## YAgS2 (R3m)
r2SCAN results
formation energy: -1.53 eV per atom

## CaCeHg2 (Fm-3m)
r2SCAN results
formation energy: -0.55 eV per atom

## tetragonal BaMoO4
r2SCAN results
formation energy: -2.76 eV per atom
expt.: formation enthalpy = -373.8 kcal/mol, or -2.702 eV/atom (298 K)

## tetragonal zirconium gold hydride Zr2AuH2 (I4/mmm, no. 139)
r2SCAN results
formation energy: -0.57 eV per atom

## tetragonal iridium cadmium boride Ir2CdB2 (I4/mmm, no. 139)
r2SCAN results
formation energy: -0.22 eV per atom

## hexagonal potassium zinc phosphide KZnP (P63/mmc, no. 194)
r2SCAN results
formation energy: -0.59 eV per atom

## rhombohedral intermetallic PtHg (R-3m, no. 166)
r2SCAN results
formation energy: 0.06 eV per atom
expt.: PtHg (P4/mmm): formation enthalpy = -18.4 kJ/mol (quoted)

## marcasite-type As2Os
r2SCAN results
formation energy: -0.28 eV per atom

## NaCl-type AsSn
r2SCAN+rVV10 results
formation energy: -0.09 eV per atom

## hexagonal intermetallic LiHg3 (P63/mmc, no. 194)
r2SCAN results
formation energy: -0.22 eV per atom
expt.: formation enthalpy = -0.29 eV per atom (give or take 0.022, at 291 K)

## CHf2In MAX phase
r2SCAN results
formation energy: -0.82 eV per atom

## δ′-LiAl3 (Pm-3m)
r2SCAN results
formation energy: -0.08 eV per atom

## orthorhombic cesium lead bromide CsPbBr3 (Cmcm, no. 63)
r2SCAN+rVV10 results
formation energy: -1.48 eV per atom

## tetragonal HgSe4SiTl2 (I-42m, no. 121)
r2SCAN+rVV10 results
formation energy: -0.47 eV per atom

## cubic F6NaSb (Fm-3m, no. 225)
r2SCAN results
formation energy: -2.72 eV per atom
expt.: formation enthalpy = -2060 kJ/mol (298 K)

## fluorite-type H2Nb (Fm-3m, no. 225)
r2SCAN results
formation energy: -0.27 eV per atom